Computed values

monoclinic NiWO₄, biaxial ε_∥ = +2%, (001) plane | TASK (remark: not the ground state) | max. atomic spin moment m_s: 1.727 μ_B; vs experiment: unstrained NiWO4 (P2/c): ordered moment = 2.25 μB (single crystal, for Ni, single-crystal neutron diffraction)